formula  symmetry  system  functional  remark  result  experimental value
monoclinic NiB2O4  No. 15  up-up-down-down antiferromagnetic order  HSE06  -  largest spin moment on one atom 1.738 μB; energy relative to the parallel start -0.237 meV per Ni atom  -
Tl3ErV2O8  P-3m1  -  mBEEF  -  largest spin moment on one atom 2.797 μB  -
tetragonal NbCoNiAl intermetallic  No. 131  -  MS-B86bl  doubtful  largest spin moment on one atom 1.261 μB  -
trigonal AcCuTeO6  No. 149  -  mBEEF  -  largest spin moment on one atom 0.978 μB  -
rhombohedral yttrium cobalt silver oxide (Y2CoAgO6)  No. 148  -  BEEF-vdW  doubtful  largest spin moment on one atom 0.812 μB  -
rhombohedral manganese chromium aluminum sulfide (Mn2Cr3AlS8)  No. 166  -  r²SCAN  -  largest spin moment on one atom 4.270 μB  -
tetragonal rubidium manganese oxide (Rb3MnO4)  No. 121  under an applied pressure of 0.5 GPa  HSE06  -  largest spin moment on one atom 1.794 μB  -
orthorhombic manganese oxide (MnO2)  No. 58  +1.5% biaxial strain parallel to (001)  SCAN  -  largest spin moment on one atom 2.594 μB  unstrained MnO2 (rutile, P42/mnm): ordered moment 2.34 μB (for Mn, neutron scattering)
tetragonal Rh2MnIn intermetallic  No. 123  parallel magnetic moments  AM05  -  largest spin moment on one atom 3.506 μB  -
rhombohedral barium vanadium chloride (BaVCl6)  No. 148  parallel magnetic moments  TASK  -  largest spin moment on one atom 1.167 μB  -
triclinic CuS2O7  No. 2  under an applied pressure of 9 GPa  r²SCAN  -  largest spin moment on one atom 0.752 μB  -
MnPt7  R-3m  -  OFR2  -  largest spin moment on one atom 4.001 μB  -
trigonal rubidium chromium vanadium chloride (RbCrVCl6)  No. 163  -  v2-sregTM  -  largest spin moment on one atom 3.040 μB  -
orthorhombic Eu2SnSeTe2  No. 71  -  PBEsol  -  largest spin moment on one atom 6.598 μB  -
hexagonal chromium gallium sulfide (Cr2Ga2S5)  No. 194  -  HSE06  -  largest spin moment on one atom 3.748 μB  -
rhombohedral titanium bismuth iron oxide (TiBi2FeO6)  No. 146  -  rev-vdW-DF2+U  -  largest spin moment on one atom 3.704 μB  -
monoclinic CuCoP2O7  No. 5  -  r2SCAN0  -  largest spin moment on one atom 2.782 μB  -
trigonal calcium manganese iodide (Ca2MnI6)  No. 162  under an applied pressure of 2 GPa  rev-vdW-DF2  -  largest spin moment on one atom 4.318 μB; magnetocrystalline anisotropy (positive for an easy axis) -0.012 meV/atom; magnetocrystalline anisotropy per volume (positive for an easy axis) -0.054 MJ/m³; orbital moment of the most magnetic element 0.028 μB  -
tetragonal cobalt gallium germanide (CoGaGe)  No. 129  -  LDA  doubtful: the smearing may have much effect on the result  largest spin moment on one atom 0.000 μB  -
UCu2P2O10  C2/m  +2% biaxial strain in the (010) plane  PBEsol+SOC  -  largest spin moment on one atom 0.600 μB; largest orbital moment on one atom, in size 0.051 μB  -
C16H24F4CuN2  C2  -  LDA  -  largest spin moment on one atom 0.657 μB  -
CoInAlSe4  I-4  -  vdW-DF-cx+U  -  largest spin moment on one atom 2.626 μB  -
trigonal hafnium platinum vanadium sulfide (HfPtVS6)  No. 163  -  HSE06+D3(BJ)  -  largest spin moment on one atom 1.501 μB  -
orthorhombic cesium neptunium silver sulfide (CsNpAgS3)  No. 63  +1.2% biaxial strain parallel to (001)  r²SCAN  -  largest spin moment on one atom 3.177 μB  -
monoclinic silver manganese indium telluride (AgMnInTe3)  No. 8  parallel magnetic moments  TASK  -  largest spin moment on one atom 4.409 μB  -
cubic RbKNaCuF6  No. 216  -  HSE06  -  largest spin moment on one atom 1.216 μB  -
rhombohedral potassium rhodium fluoride (KRhF6)  No. 148  +2% biaxial strain parallel to (10-10)  HSE06  -  largest spin moment on one atom 1.360 μB  -
rhombohedral SnB2VO6  No. 148  -2.4% [0001] uniaxial strain, lateral dimensions fixed  r²SCAN  -  largest spin moment on one atom 1.076 μB; energy relative to the unstrained cell 2.841 meV/atom; uniaxial stress, positive in tension -2.982 GPa  -
BaOsF6  R-3m  at 2.5 GPa  r2SCAN+D3(BJ)-ATM  doubtful: the result may have an error that comes from the set-up or the analysis  largest spin moment on one atom 1.202 μB  -
CuCrCl3Br  P1  -  HSE06  not the ground state  largest spin moment on one atom 2.801 μB  -
Sn2MnSe3S3  Cm  +1% biaxial strain in the (001) plane  HSE06  -  largest spin moment on one atom 3.736 μB  -
rhombohedral potassium molybdenum bromide (KMoBr6)  No. 166  -  PBEsol  -  largest spin moment on one atom 0.880 μB  -